{"compound": "orthorhombic Li₃Ba₃LaSm₂O₉", "space_group": "C222₁", "method": "r²SCAN+rVV10", "V/N [Å^3/atom]": 15.5}
{"compound": "TaW3B4", "space_group": "Pm", "method": "r²SCAN", "V/N [Å^3/atom]": 10.6}
{"compound": "AgIrS2", "space_group": "R-3m", "method": "HSE", "V/N [Å^3/atom]": 19.6}
{"compound": "tetragonal Zn₄Po₃Se", "space_group": "I4̄2m", "method": "r²SCAN", "V/N [Å^3/atom]": 29.2}
{"compound": "orthorhombic La₃GaC", "space_group": "Pnma", "method": "r²SCAN", "V/N [Å^3/atom]": 27.5}
{"compound": "monoclinic Ti₅S₈", "space_group": "C2/m", "method": "r²SCAN", "V/N [Å^3/atom]": 18.1}
{"compound": "monoclinic InS", "space_group": "Cm", "method": "GGA-PBEsol", "V/N [Å^3/atom]": 26.3, "experiment": "InS (Pnnm): volume 23.29 Å³/atom (diffraction)"}
{"compound": "TlFe(CO3)(SeO3)", "space_group": "P31c", "method": "r²SCAN+U+rVV10", "V/N [Å^3/atom]": 13.8}
{"compound": "monoclinic KHf₄Nb₂N₉", "space_group": "C2", "method": "revTPSS", "V/N [Å^3/atom]": 15.7}
{"compound": "monoclinic Sb₂Se₃", "space_group": "P2₁/c", "method": "r²SCAN+rVV10", "V/N [Å^3/atom]": 28.6, "experiment": "Sb2Se3 (Pnma): volume 27.09 Å³/atom (diffraction)"}
{"compound": "MgB2Se4", "space_group": "I-4", "method": "HSEsol", "V/N [Å^3/atom]": 19.1}
{"compound": "tetragonal ordered Ge₀.₁₂₅Si₀.₈₇₅", "space_group": "I4̄2m", "method": "HSE06+D3", "V/N [Å^3/atom]": 19.8}
{"compound": "Hf2NbC3", "space_group": "P63mc", "method": "r²SCAN", "V/N [Å^3/atom]": 12.0}
{"compound": "trigonal VSb₂I₂", "space_group": "P3̄m1", "method": "r²SCAN+D3", "V/N [Å^3/atom]": 34.0}
{"compound": "trigonal ThHf₂S₆", "space_group": "P3̄1m", "method": "r²SCAN+rVV10", "V/N [Å^3/atom]": 24.9}
{"compound": "monoclinic NbIr₃PdAl", "space_group": "C2/m", "method": "r²SCAN", "V/N [Å^3/atom]": 14.7}
{"compound": "GeAs", "space_group": "C2/m", "method": "r²SCANh", "V/N [Å^3/atom]": 26.1}
{"compound": "tetragonal SiS₂", "space_group": "I4̄2d", "method": "r²SCAN+rVV10", "V/N [Å^3/atom]": 21.6, "experiment": "volume 21.34 Å³/atom (diffraction)"}
{"compound": "orthorhombic Mg₂₃ZnSb₄As₄N₈", "space_group": "Pmm2", "method": "r²SCAN", "V/N [Å^3/atom]": 15.6}
{"compound": "Pt3Hg2Bi2", "space_group": "R-3m", "method": "r²SCAN+rVV10", "V/N [Å^3/atom]": 22.1}
{"compound": "monoclinic CeTh₆HfO₁₆", "space_group": "Cm", "system": "NSP calculation", "method": "r²SCAN", "V/N [Å^3/atom]": 14.0}
{"compound": "MnTi7O16", "space_group": "P-1", "method": "r²SCAN", "V/N [Å^3/atom]": 10.1}
{"compound": "BiScO3", "space_group": "Pca21", "method": "r²SCAN", "V/N [Å^3/atom]": 13.6, "experiment": "BiScO3 (C2): volume 13.73 Å³/atom (diffraction)"}
{"compound": "tetragonal Na₂Th₈(CN₂)₅N₈", "space_group": "I4/mmm", "method": "r²SCAN", "V/N [Å^3/atom]": 16.4}
{"compound": "Y2C2Te", "space_group": "Cmcm", "method": "r²SCAN+rVV10", "V/N [Å^3/atom]": 19.6}
{"compound": "orthorhombic Ca₃GeO₄(O₂)", "space_group": "Pnma", "method": "r²SCAN+rVV10", "V/N [Å^3/atom]": 13.5}
{"compound": "monoclinic MgHfNb₇C₆As₄", "space_group": "Pm", "method": "r²SCAN", "V/N [Å^3/atom]": 14.7}
{"compound": "CuSc7Zr8N16", "space_group": "P-3m1", "method": "r²SCAN", "V/N [Å^3/atom]": 12.0}
{"compound": "orthorhombic La₃₇Ga₃₆", "space_group": "Immm", "method": "r²SCAN+rVV10", "V/N [Å^3/atom]": 28.5}
{"compound": "monoclinic Cu₃Nb₇O₁₉", "space_group": "P2₁", "method": "r²SCAN+U", "V/N [Å^3/atom]": 11.9}
{"compound": "Sr16AcBi7Sc7PaO48", "space_group": "P-1", "method": "HSE", "V/N [Å^3/atom]": 14.1}
{"compound": "La2Re2O", "space_group": "Fd-3m", "method": "r²SCAN", "V/N [Å^3/atom]": 19.4}